DFT results

Compound  Space group  System  Theory  Remark  Result  measured
Co2B  I4/mcm  -  SevenNet-l3i5 (machine-learned potential)  -  volume 8.7 Å^3/atom  volume 8.85 Å³/atom (diffraction)
ScTaP2Cl2  P-6m2  -  rev-vdW-DF2  -  ΔHf -0.53 eV/atom  -
ordered Ba0.5Sr0.5TaO3  P4/mmm  -  DFT (LDA)  -  volume 13.0 Å^3/atom  -
molybdenum(IV) selenide  -  sheet, -3% biaxial strain in its plane  DFT (PBE)  without LO-TO splitting  highest phonon wavenumber at q = 0 (without LO–TO splitting) 350 1/cm  -
MoC2  P6_222  -  rSCAN  -  electronic DOS in a window of about ±0.2 eV centered on the Fermi energy 0.358 states/eV per atom  -
In2BAlN4  Pm  -  DFT (PBE)  -  volume 12.1 Å^3/atom  -
ordered In0.5Ga0.5P0.5As0.5  R3m  +1.5% biaxial strain in the (0001) plane  MACE-MPA-0 (machine-learned potential)  without LO-TO splitting  highest phonon wavenumber at q = 0 (without LO–TO splitting) 322 1/cm  -
indium(III) nitride  -  +2% biaxial strain in the (0001) plane  GFN1-xTB (tight binding)  -  volume 17.8 Å^3/atom  unstrained InN (P63mc): volume 15.39 Å³/atom (diffraction)
PtNiGe2  Pmc2_1  +2.4% uniaxial strain along [010]  DFT (PBEsol)  -  distance from Ge to its farthest first-shell neighbor 2.903 angstrom; average strain perpendicular to the loading direction -0.751 %  -
ordered Sn0.5Ge0.5S0.5Se0.5  -  sheet  AM05  doubtful  CBM depth below vacuum 3.67 eV  -
LaTi2S4I  P4/mmm  -  DFT (r2SCAN)  doubtful: it includes the strain energy of another functional's geometry  ΔHf -1.58 eV/atom  -
carborundum  P6_3/mmc  -  DFT (PBEsol)  doubtful: it includes the strain energy of another functional's geometry  ΔHf 0.44 eV/atom  SiC (β, cubic, F-43m): formation enthalpy -65.3 kJ/mol (298 K)
TaSiC2  R3m  -  MACE-MPA-0 (machine-learned potential)  -  modulus of rigidity (Hill average) 54.74 GPa; VRH-averaged elastic modulus E 148.0 GPa; elastic stiffness constant C11 265.8 GPa; elastic stiffness constant C12 130.8 GPa; elastic stiffness constant C13 121.1 GPa; elastic stiffness constant C33 226.5 GPa  -
MoAsBr  P-6m2  -  DFT (PBEsol)  doubtful: it includes the strain energy of another functional's geometry  ΔHf -0.05 eV/atom  -
Pb2GeSiO8  Cmm2  -  DFT (PBEsol)  -  distance from Ge to its farthest first-shell neighbor 1.983 angstrom  -
TiNbSi4  F222  -2.25% biaxial strain in the (001) plane, other dimensions held  DFT (PBE)  -  electronic DOS in a window of about ±0.2 eV centered on the Fermi energy 0.257 states/eV per atom  -
ordered Sc0.75In0.25N  C2/m  -  MACE-MPA-0 (machine-learned potential)  -  volume 11.8 Å^3/atom  -
BaNiCrF7  C2  -  PBE+U  -  volume 13.6 Å^3/atom  -
Na3As-type trilithium phosphide  -  -  HSE06@PBE  -  calculated lowest direct band-gap energy E_dir 2.873 eV  -
In2Ga3BSb6  P3m1  -  PET-MAD-S 1.6 (machine-learned potential)  without LO-TO splitting  highest phonon wavenumber at q = 0 (without LO–TO splitting) 534 1/cm  -
W3Ag  P2/m  -0.5% biaxial strain in the (001) plane  DFT (PBE)  -  calculated Eg 0.00 eV  -
hexagonal cadmium(II) selenide  -  -  r2SCAN0  -  calculated lowest direct band-gap energy E_dir 2.695 eV  band gap 1.74 eV (hexagonal)
Sn3S5Se  P3m1  -  PBE+D3(BJ)  -  ΔHf -0.50 eV/atom  -
SrPbSn2O6  P4/mmm  -  optB88-vdW  -  calculated lowest direct band-gap energy E_dir 1.250 eV  -
ordered Hf0.4Zr0.2Ti0.4O2  R3m  -  DFT (PBEsol)  -  volume 10.0 Å^3/atom  -
indium(II) sulfide  -  sheet, +0.75% uniaxial strain in its plane, at right angles to a shortest lattice vector  DFT (PBE)  -  CBM depth below vacuum 4.69 eV  -
MnS2  Pnnm  +1.5% uniaxial strain along [100]  hybrid DFT (HSE06)  -  total magnetic moment per atom 0.00 μB per atom  -
wurtzite GaAs  P63mc  -  DFT (PBE)  -  volume 23.8 Å^3/atom  GaAs (F-43m): volume 22.59 Å³/atom (diffraction)
Fe2AsI  -  sheet, +1% uniaxial strain in its plane, at right angles to a shortest lattice vector  DFT (PBE)  -  mean distance to the closest neighbouring atom 2.513 angstrom; out-of-plane distance between the outermost atoms 3.667 angstrom; shortest I–X distance (X in the first shell) 2.756 angstrom; distance from I to its farthest first-shell neighbor 2.756 angstrom; in-plane lateral strain -0.501 %  -
IrNiGeSi  Pmc2_1  +1.2% uniaxial strain along [001]  DFT (r2SCAN)  -  distance from Ge to its farthest first-shell neighbor 2.788 angstrom; average strain perpendicular to the loading direction -0.480 %  -
Sr2CaO3  P-3m1  -2.4% biaxial strain in the (0001) plane  SevenNet-0 (machine-learned potential)  without LO-TO splitting  highest phonon wavenumber at q = 0 (without LO–TO splitting) 439 1/cm  -
MnFe3Pt4  I4/mmm  -  PET-OMat-S (machine-learned potential)  not the ground state  volume 14.2 Å^3/atom  -